DFT results

1. ordered Hf0.5Ti0.5Si [P2_1/m, no. 11]: PBEsol+D3(BJ) E_f -0.9 eV per atom
2. Rh [Fm-3m]: DFT (PBE) volume per atom 14 A^3/atom; vs experiment: volume = 13.75 Å³/atom (diffraction)
3. hexagonal BN, +2.4% (0001) biaxial strain: non-SCC DFTB+LJ (tight binding) calculated band-gap energy 3.4 eV; vs experiment: unstrained BN (hexagonal, P63/mmc): band gap = 6.4 eV (approximate)
4. Au-Cu-In compound AuCu3In2 [P-6m2, no. 187]: r2SCAN meta-GGA calculated band-gap energy 0.0 eV
5. cubic double perovskite Ba2YNbO6, -2% (111) biaxial strain: LAK harmonic average of the effective mass of holes over crystal directions 1.502 m_e, energy relative to the unstrained structure 10.74 meV atom⁻¹, mean in-plane stress σ_∥ (positive = tensile) -5.392 GPa
6. GaAlAsBi [Pmm2, no. 25], +1% uniaxial deformation along [001]: DFT (PBE) calculated band-gap energy 0.0 eV
7. tantalum vanadium molybdenum silicide (TaVMoSi6) [P2, no. 3], -2.4% (001) biaxial strain: PET-OMat-S (machine-learned potential) volume per atom 13 A^3/atom
8. Ta-W-Mo compound TaW5Mo2 [Pm, no. 6], +2% (010) biaxial strain: optB86b-vdW density of states within about 0.2 eV of the Fermi energy 0.444 states/eV per atom
9. gamma-TiCu [P4/nmm], +1.5% biaxial strain in the (110) plane: EAM (force field) volume per atom 15 A^3/atom; vs experiment: unstrained TiCu (P4/nmm): volume = 14.22 Å³/atom (diffraction)
10. β-GaN: r2SCAN meta-GGA volume per atom 11 A^3/atom; vs experiment: GaN (P63mc): volume = 11.52 Å³/atom (diffraction)
11. niobium phosphide (NbP) [P6_3/mmc, no. 194]: PET-OMAD-S (machine-learned potential) (remark: doubtful: it relaxed to a cell whose proportions differ from the given one's by over 8%) incompressibility 165 GPa; vs experiment: NbP (I41md): bulk modulus = 207 GPa (synchrotron XRD in a diamond anvil cell)
12. scandium aluminum indium oxide (ScAlIn2O6) [R3, no. 146], (10-10) in-plane biaxial strain of +2.4%, no out-of-plane cell relaxation: TPSS calculated lowest direct band-gap energy E_dir 2.465 eV
13. W-Mo compound W2Mo [Fmmm, no. 69]: DFT (PBEsol) lowest optical phonon frequency at Γ (imaginary shown as negative) 121.5 cm^-1
14. ruthenium cobalt nickel silicide (RuCoNi2Si8) [R3m, no. 160]: SevenNet-0 (machine-learned potential) (remark: without LO-TO splitting) maximum zone-center phonon frequency (no LO-TO splitting) 376 cm^-1
15. BaSb2O6 [P-31m], -3.6% biaxial strain in the (11-20) plane: PET-MAD-S 1.6 (machine-learned potential) energy relative to the unstrained structure 18.95 meV atom⁻¹, mean in-plane stress σ_∥ (positive = tensile) -5.504 GPa
16. Al3P2As [P3m1, no. 156], -1% uniaxial deformation along [0001]: DFT (PBE) lowest optical phonon frequency at Γ (imaginary shown as negative) 53.57 cm^-1, average electronic part of the relative permittivity 8.572
17. cobalt palladium nickel germanide (CoPd2NiGe4) [Pm, no. 6]: r2SCAN+rVV10 (remark: doubtful: it includes the strain energy of another functional's geometry) E_f -0.3 eV per atom
18. cadmium zinc indium oxide (CdZnIn4O8) [F-43m, no. 216], at p = 20 GPa: PBEsol0 calculated lowest direct band-gap energy E_dir 3.851 eV
19. beta-Si3N4: HSE06@PBE calculated band-gap energy 5.7 eV; vs experiment: Si3N4 (amorphous): band gap = 5.0 eV (stoichiometric)
20. TiSn2S4Se2, sheet: r2SCAN meta-GGA (remark: doubtful) ionization potential 6.4 eV
21. ordered In0.5Ga0.5S [P6_3mc, no. 186]: PET-OMAD-S+D3(BJ) (machine-learned potential) elastic stiffness c44 13.63 GPa
22. Ge2ZrSiO6 [Pmm2, no. 25]: SevenNet-l3i5 (machine-learned potential) E_f -2.0 eV per atom
23. InGaAsBi [Pmm2, no. 25]: DFT (PBEsol) ρ 6.521 g/cc, average nearest-neighbor distance 2.612 angstrom, lattice parameter a 4.325 angstrom, b-axis lattice constant 4.403 angstrom, c-axis length 6.265 angstrom, average distance from the Bi site to its 4 nearest neighbors 2.780 angstrom
24. SnSTe [P-3m1, no. 164]: PBE+D3(BJ) ρ 5.761 g/cc, average nearest-neighbor distance 2.773 angstrom, lattice parameter a 3.846 angstrom, c-axis length 12.53 angstrom, average distance from the Sn site to its 6 nearest neighbors 2.960 angstrom
25. Nb2TaCN2 [P3m1, no. 156]: DFT (PBE) volume per atom 11 A^3/atom
26. thortveitite-type In2Si2O7, +1.2% uniaxial deformation along [100]: HSE06@PBE calculated band-gap energy 4.7 eV
27. NaAgClBr [R3m, no. 160]: WC volume per atom 23 A^3/atom
28. NbVSiGe [Pmmm, no. 47]: DFT (PBE) volume per atom 15 A^3/atom
29. scandium copper aluminum oxide (ScCu2AlO4) [P-3m1, no. 164]: DFT (PBE) (remark: without LO-TO splitting) maximum zone-center phonon frequency (no LO-TO splitting) 733 cm^-1
30. lead tin sulfide (PbSn3S8) [Cmmm, no. 65]: DFT (PBEsol) density of states within about 0.4 eV of the Fermi energy 0.256 states/eV per atom
31. scheelite-type YCrO4, -1% (001) biaxial strain: PW91 density of states within about 0.4 eV of the Fermi energy 0.356 states/eV per atom, spin polarisation in the vicinity of the Fermi level 94.18 %, largest local spin magnetic moment μ_spin 0.908 μB
32. ruthenium germanide (RuGe) [Pm-3m, no. 221]: DFT (PBE) volume per atom 14 A^3/atom